formula & symmetry & system & experimental value & method & remark & result \\
\hline
ordered SnS₁.₅Se₀.₅ & P3m1, #156 & fixed W₂S₃Se cell & - & PBE+D3(BJ) & doubtful & Sn-site bond length averaged over the 6 nearest neighbours 2.623 angstrom \\
Fe2O3 & R-3c & - & Fe2O3 (C2/c): volume 10.07 Å³/atom (293 K, diffraction) & rigid-ion Morse (force field) & - & volume per atom 10 Å3/atom \\